Computed values

According to HISS, monoclinic Cu$_4$SnSiS$_6$ (Cm) has a volume per atom of 19.0 Å^3/atom. At the r²SCAN level, In4P2AsSb (I-4) shows a second-order elastic constant C$_{13}$ of 45.24 GPa, a second-order elastic constant C$_{33}$ of 83.68 GPa, a second-order elastic constant C$_{44}$ of 39.47 GPa, a ν (Hill average) of 0.282, a theoretical Vickers hardness (H$_v$, empirical model) of 4.477 GPa and a polycrystalline P-wave velocity of 4.326 km s⁻¹. According to PET-MAD-S 1.6 (machine-learned potential), orthorhombic FrPdH (Cmcm) has a bulk modulus of 18 GPa. According to r²SCAN, LiRuF6 (R-3) has a lowest optical phonon frequency at Γ (imaginary shown as negative) of 102.8 1/cm. According to HSE, VPbO2 (R-3m) has a net magnetic moment μ of 0.49 Bohr magnetons per atom. At the HISS level, hexagonal Mo$_2$Ru$_3$Ni (P-6m2) (+2.25% shear deformation between [11-20] and [1-100]) shows an electronic density of states near the Fermi level (within about 0.2 eV) of 0.569 states/eV per atom, a spin polarisation near the Fermi level of 2.19 % and a largest atomic spin magnetic moment of 0.966 μ_B. According to r²SCAN, rhombohedral BaLa$_2$TiO$_6$ (R3) has a static k value of 26.1. At the B3PW91 level, orthorhombic Na$_4$AgI$_5$ (Immm) shows a calculated E$_{gap}$ of 3.76 eV. According to PBEsol+DMFT, orthorhombic MoW$_3$N$_4$ (Amm2) has a maximum PM-phase persistent d-shell moment of 0.096 μ_B, a largest instantaneous d-shell moment m$_{inst}$ of 1.709 μ_B and a quasi-particle mass in units of the bare band mass of 1.042. According to PET-OMat-S (machine-learned potential), Ga3BP3Sb (Amm2) (on the lattice of Al3BP3Sb) (remark: without LO-TO splitting) has a highest optical phonon frequency at Γ of 593 1/cm. At the optB86b-vdW level, LaPd2Al (R-3m) shows an E$_{form}$ of -0.87 eV atom⁻¹. According to r²SCAN, rhombohedral BaAl$_2$As$_2$ (R-3m) has a volume per atom of 26.4 Å^3/atom. According to r²SCAN, rhombohedral CaTaN$_2$ (R-3m) has a lowest optical phonon frequency at Γ (imaginary shown as negative) of 162.4 1/cm. According to AM05, tetragonal CrPd$_4$ (I4/m) (remark: not the ground state) has an electronic density of states near the Fermi level (within about 0.2 eV) of 1.384 states/eV per atom, a spin polarisation near the Fermi level of 63.04 % and a largest atomic spin magnetic moment of 2.957 μ_B. According to SevenNet-l3i5 (machine-learned potential), monoclinic K$_3$MgCoBiO$_6$ (C2) has a Voigt–Reuss–Hill shear modulus of 40.93 GPa, an E$_{Hill}$ of 104.4 GPa, a max. Γ phonon freq. (computed cell) of 491.3 1/cm, a mixing enthalpy with respect to C2/m K$_3$Mg$_2$BiO$_6$ and C2/m K$_3$Co$_2$BiO$_6$ of 1.580 meV/atom, a ν (Hill average) of 0.275 and a polycrystalline P-wave velocity of 5.192 km s⁻¹. At the r²SCAN level, monoclinic Ca$_2$La$_2$CuAgP$_4$ (Cm) (remark: without LO-TO splitting) shows a highest optical phonon frequency at Γ of 293 1/cm. According to HSE, tetragonal Sr$_3$CaLi$_2$ (P4/mmm) has an electronic density of states near the Fermi level (within about 0.2 eV) of 0.818 states/eV per atom. According to r2SCAN+D3(BJ), rhombohedral Cu$_2$TeBr$_6$ (R-3) (+2.4% strain applied along the [1-100] axis) (remark: without LO-TO splitting) has a highest optical phonon frequency at Γ of 208 1/cm. According to GGA-PBEsol, cubic CdY$_3$C (Pm-3m) has a Voigt–Reuss–Hill shear modulus of 39.25 GPa, an E$_{Hill}$ of 100.6 GPa, a second-order elastic constant C$_{11}$ of 121.7 GPa, a second-order elastic constant C$_{12}$ of 54.08 GPa, a second-order elastic constant C$_{44}$ of 43.34 GPa and a direction-averaged Drude plasma frequency of 2.341 eV. According to GGA-PBEsol, Ag2HgSbTe4 (I-42m) has a volume per atom of 33.5 Å^3/atom. At the HSE12s level, In2AlGaSe4 (Cm) shows a calculated E$_{gap}$ of 1.18 eV. At the GGA-PBEsol level, rhombohedral Hf$_2$V$_3$Co (R-3m) (+2% strain applied along the [11-20] axis) shows a lowest optical phonon frequency at Γ (imaginary shown as negative) of 104.5 1/cm. According to GLLB-SC, cubic CaZrH$_6$ (Fm-3m) has a hole conductivity effective mass (directional harmonic mean) of 1.226 m₀. In experiments on TiTe2 (P-3m1), the volume is 26.76 Å³/atom (diffraction). At the PET-OMAD-S (machine-learned potential) level, cubic TiTe$_2$ (Fd-3m) shows a volume per atom of 25.9 Å^3/atom. At the HSE level, monoclinic Ba$_2$Bi$_2$O$_2$S$_3$ (C2/m) (-2.25% equibiaxial strain in (100)) shows a calculated E$_{gap}$ of 2.36 eV. At the HSE level, tetragonal In$_2$CdF$_4$ (I4/mmm) (+2.4% equibiaxial strain in (001)) shows a calculated direct band gap of 1.887 eV. According to HSE, orthorhombic ScNbO$_4$ (Cmc2$_1$) (+1.6% equibiaxial strain in (001)) has a lattice constant a of 3.734 angstrom, a lattice parameter b of 16.14 angstrom, a lattice parameter c of 5.154 angstrom, a calculated density of 4.317 g/cm^3, an average nearest-neighbor distance of 1.929 angstrom and a distance from oxygen to the furthest atom in its first coordination sphere of 2.282 angstrom. At the HSE level, monoclinic KNaZnO$_2$ (C2/c) shows a lattice constant a of 7.010 angstrom, a lattice parameter b of 9.689 angstrom, a lattice parameter c of 5.521 angstrom, a calculated density of 3.499 g/cm^3, an average nearest-neighbor distance of 2.189 angstrom and a β angle of the conventional unit cell of 126.2 °. At the PET-OMat-S (machine-learned potential) level, trigonal Ca$_2$SF$_2$ (P-3m1) (+4.5% shear deformation between [0001] and [1-100]) (remark: without LO-TO splitting) shows a highest optical phonon frequency at Γ of 321 1/cm. At the WC level, tetragonal V$_2$Nb$_2$CN$_3$ (P4mm) (at the lattice parameters of Ti$_2$Nb$_2$CN$_3$) shows a calculated E$_{gap}$ of 0.00 eV. According to DFT-LDA, tetragonal Ta$_2$Se (P4/nmm) has an electronic density of states near the Fermi level (within about 0.2 eV) of 0.658 states/eV per atom. At the EV93 level, cubic BaSrAuSb (F-43m) shows an extraordinary minus ordinary refractive index of 0.000.